Simulation summary

CuHg(SeO3)2 [No. 14], with r2SCAN cell and atomic positions by B3LYP → calculated electronic band gap 3.9 eV
Sr3Cu2Sc2O5S2 [No. 139] by DFT-PBE → lattice constant a 4.091 angstrom, unit-cell edge length c 26.189 angstrom [measured: a = 4.07, c = 26.02 Å (powder X-ray diffraction)]
Heusler Fe2VSn by vdW-DF3-opt2 → lattice constant a 5.962 angstrom [measured: a = 5.959 Å (diffraction)]
Cs2ZnGe3Te8 [No. 19] by revPBE+D3 → average volume per atom 35 Å3/atom [measured: volume = 35.86 Å³/atom (293 K, diffraction)]
K2CuGa3Se6 [C2/c] by DFT-PBEsol → average volume per atom 26 Å3/atom [measured: volume = 26.18 Å³/atom (293 K, diffraction)]
chalcopyrite-type ZnSnP2 by r2SCANh (remark: the highest of several in any direction) → Γ-point LO phonon wavenumber 368 cm^-1
D03 Fe3Si by B3LYP → average volume per atom 12 Å3/atom [measured: volume = 11.24 Å³/atom (diffraction)]
chalcopyrite CdGeAs2 [No. 122] by DFT-r2SCAN → E_f -0.1 eV per atom [measured: formation enthalpy = -64.8 kJ/mol]
MnPS3 [No. 12] by HSE06+D3 (remark: D3 may have made this false) → calculated E_g (direct) 2.95 eV [measured: optical gap = 2.94 eV (with localised transitions between d levels at lower energies, at 5 K)]
CsIO3 [No. 160] by MS2 → E_f -1.0 eV per atom [measured: CsIO3 (phase not stated): formation enthalpy = -526.3 kJ/mol, or -1.091 eV/atom (298 K)]
L12 ThRh3 by DFT-HSE06 → E_f -0.9 eV per atom [measured: formation enthalpy = -321.7 kJ/mol (cubic, 298 K)]
YCo3B2 [P6/mmm] by LAK → spin magnetic moment of Co 1.01 μB